Calculated properties

Within PBEsol+DMFT, NiTeO4 (space group Imma) (remark: not the ground state) is found to have a maximum PM-phase persistent d-shell moment of 1.876 Bohr magnetons and a maximum short-time (τ = 0) d-shell moment of 1.913 Bohr magnetons.

Within PET-OMat-S (machine-learned potential), Au4Cu4In (space group I4/m) (remark: doubtful: it relaxed to a cell whose proportions differ from the given one's by over 8%) is found to have a heat of formation of -0.04 eV/atom.

Within DFT-PBEsol, the (10-10) surface of Rh-Co compound Rh$_{2}$Co (space group P-3m1, No. 164) (4.6 Å film) is found to have an E$_{surf}$ of 2.73 J m⁻².

Within mBEEF, a sheet of TaSn$_{2}$S$_{4}$Se$_{2}$ (space group C2/m, No. 12) (2 layers) is found to have a DOS within ~0.2 eV of E$_{F}$ of 0.194 states/eV per atom.

Within DFT-r2SCAN, a Pb-for-Ge substitution in titanium iridium germanide (TiIrGe) (space group P-62c, No. 190) (1 in 12) is found to have a lattice parameter a of 6.919 Å, a cell length c of 6.818 Å, an average bond length at the dopant site (4 nearest neighbors) of 2.724 Å and a ΔV$_{atom}$/V$_{atom}$ of 1.468 %.

A (10-10) film of gallium trifluoride (GaF$_{3}$) (about 7 Å thick, with H for the outermost F) was studied in DFT-PBEsol, where its conduction band minimum below the vacuum level equals 3.49 eV.

the Fe-Pt compound FePt$_{3}$ (space group P6$_{3}$/mmc, No. 194) was studied in DFT-HSE06, where its DOS within ~0.4 eV of E$_{F}$ equals 0.366 states/eV per atom and its largest local spin magnetic moment μ$_{spin}$ equals 3.813 Bohr magnetons. As measured, FePt3 (Pm-3m) has an ordered moment of 3.3 μB (for Fe, neutron diffraction).

A sheet of Hf3Ti2S2Se8 (space group C2/m) (1 layer) was studied in r2SCAN+D3(BJ), where its conduction band minimum below the vacuum level equals 5.41 eV.

A Sn-for-Bi substitution (site 1 of 3) in ordered Hf$_{0.25}$Zr$_{0.75}$Bi (space group Pmmn, No. 59) (1 in 16) was studied in MS0 (remark: doubtful: it includes the strain energy of another functional's geometry), where its substitutional energy equals -0.06 eV.

Within r2SCAN+D3(BJ), ScHCl (space group R-3m, No. 166) is found to have a DOS within ~0.4 eV of E$_{F}$ of 0.247 states/eV per atom.

Within DFT-PBEsol, the (110) surface of magnesium cyanamide (MgCN$_{2}$) (space group I-42d, No. 122) (9.5 Å film) (remark: doubtful: the cells may differ in a second way, such as a distortion that only some of them made, so their differences needn't come from the stated change) is found to have an E$_{surf}$ of 0.35 J m⁻².

Within MACE-MPA-0 (machine-learned potential), Mn3Fe4 (space group R3m) (remark: not the ground state) is found to have a minimum optical phonon frequency ω$_{min}$ at the Γ point (imaginary modes negative) of 46.59 cm⁻¹.

niobium carbide (Nb$_{3}$C$_{2}$) (space group R-3c, No. 167) was studied in DFT-HSE06, where its theoretical energy band gap equals 0.00 eV.

TlC4O2F2 (space group P-1) was studied in DFT-PBEsol, where its lattice parameter a equals 3.782 Å, its unit cell dimension b equals 6.872 Å and its cell length c equals 10.10 Å. When it is measured, a = 3.718, b = 6.76, c = 10.202 Å (293 K, X-ray diffraction, on the paper's own axes).

strontium nickel fluoride (SrNi$_{2}$F$_{6}$) (space group P-31m, No. 162) was studied in DFT-PBEsol, where its minimum optical phonon frequency ω$_{min}$ at the Γ point (imaginary modes negative) equals 102.9 cm⁻¹.

Be substituting for Al in V3Al (space group Pm-3n) (1 in 8) was studied in DFT-r2SCAN, where its DOS within ~0.4 eV of E$_{F}$ equals 1.380 states/eV per atom.